Simulation summary

Formula; Symmetry; Case; observed; Functional; Result
Hf3TiAl8; R3m; Zr substituting for Ti, 1 in 4; -; r²SCAN; "cell parameter a 5.236 Å; c-axis lattice parameter 25.65 Å; avg. dopant–NN distance (16 neighbors) 3.115 Å; change in cell volume per atom 0.635 %"
tetragonal AgInSnTe₄; I-4, #82; Pb(Sn) center, 1-in-5 replacement; -; r²SCAN; "cell parameter a 6.321 Å; c-axis lattice parameter 12.39 Å; avg. dopant–NN distance (4 neighbors) 2.894 Å; change in cell volume per atom 0.402 %"
cubic CrIr₃; Pm-3m, #221; Pt(Cr) center, doped with 11.1% platinum; -; r²SCAN; "cell parameter a 3.815 Å; avg. dopant–NN distance (12 neighbors) 2.727 Å; change in cell volume per atom 0.713 %"
tetragonal BaO2; I4/mmm; -; a = 3.802, c = 6.779 Å (diffraction); r²SCAN; "cell parameter a 3.810 Å; c-axis lattice parameter 6.856 Å"